First-principles data

Formula & Space group & System & Method & Remark & Result & measured \\
\hline
La4Te2Se2H3F & No. 8 & - & PBEsol & - & average ε∞ 8.708; zero-frequency electronic refractive index (directional average) 2.951 & - \\
MgAl2Se3S & Cm & - & r²SCAN+D3(BJ)-ATM & - & average ε∞ 4.790; zero-frequency electronic refractive index (directional average) 2.188 & - \\
GaAl5P3As3 & No. 25 & - & PBEsol & doubtful & average ε∞ 9.430; zero-frequency electronic refractive index (directional average) 3.071 & - \\
Ag4IClBr2 & I-4 & - & PBEsol & doubtful & average ε∞ 4.954; zero-frequency electronic refractive index (directional average) 2.226 & - \\
Li4HgP2 & No. 166 & - & GAM & - & average ε∞ 6.017; zero-frequency electronic refractive index (directional average) 2.453 & - \\
Ba3HfTi2O9 & No. 164 & - & r2SCAN & - & average ε∞ 5.345; zero-frequency electronic refractive index (directional average) 2.312; double refraction (ne − no) -0.007 & - \\
SnO2 & No. 154 & - & PBEsol & - & average ε∞ 3.909; zero-frequency electronic refractive index (directional average) 1.977; double refraction (ne − no) 0.051 & SnO2 (P42/mnm): electronic permittivity = 4.05 (average over crystal directions); SnO2 (cassiterite, P42/mnm): size of the birefringence = 0.096 (at 589 nm, mean value, natural mineral); SnO2 (rutile, P42/mnm): refractive index = 2.006 \\
cubic CsYbCl3 & - & uniaxial [110] strain of +2.4% & r2SCAN & doubtful & average ε∞ 3.084; zero-frequency electronic refractive index (directional average) 1.756 & - \\
Ag5InF8 & No. 12 & - & r2SCAN & doubtful & average ε∞ 3.119; zero-frequency electronic refractive index (directional average) 1.766 & - \\
Ca4SSe3 & Cmmm & -1.2% biaxial strain in the (001) plane & r²SCAN+D4 & - & average ε∞ 5.001; zero-frequency electronic refractive index (directional average) 2.236 & - \\
GaAlP2 & No. 12 & at 1 GPa & PBEsol & doubtful & average ε∞ 12.03; zero-frequency electronic refractive index (directional average) 3.468 & - \\
CaMgHf2O6 & No. 44 & - & r²SCAN+D3(BJ)-ATM & - & average ε∞ 4.038; zero-frequency electronic refractive index (directional average) 2.010 & - \\